{"compound": "CaSc2Rh3", "space_group": "P4/mmm", "method": "HSE06 hybrid DFT", "theoretical E_g [eV]": 0.00}
{"compound": "Ti2Al", "space_group": "P6_3/mmc", "method": "GGA-PBEsol", "minimum optical phonon frequency ω_min at the Γ point (imaginary modes negative) [1/cm]": 124.7}
{"compound": "TiMnRhSn", "space_group": "F-43m", "method": "SCAN", "formation energy per atom [eV atom⁻¹]": -0.53}
{"compound": "BaSiSe3", "space_group": "C2/m", "method": "r2SCANh", "theoretical E_g [eV]": 3.17}
{"compound": "Zn5S3Te2", "space_group": "C2", "method": "HSE06 hybrid DFT", "theoretical E_g [eV]": 2.47}
{"compound": "CuHg2InTe4", "space_group": "I-42m", "method": "r2SCAN meta-GGA", "volume per atom [Å³ per atom]": 32.8}
{"compound": "MgCa2F6", "space_group": "P-31m", "system": "+3% uniaxial strain along [0001]", "method": "r2SCAN meta-GGA", "energy relative to the unstrained structure [meV atom⁻¹]": 1.992, "uniaxial stress (+ tensile, − compressive) [GPa]": 1.601}
{"compound": "B20 CoSi", "space_group": "P213", "method": "PET-OMAD-S (machine-learned potential)", "Hill-averaged shear modulus G_H [GPa]": 119.9, "VRH Young's modulus [GPa]": 305.7, "c11 [GPa]": 381.0, "c12 [GPa]": 149.2, "c44 [GPa]": 122.6, "Poisson's ratio ν_H in the Hill approximation": 0.275, "experimental value": "C11 354.3 GPa (single crystal, 6.5 K, sound velocities), C12 131.3 GPa (single crystal, 300 K), C44 118.5 GPa (single crystal, 6.5 K, sound velocities)"}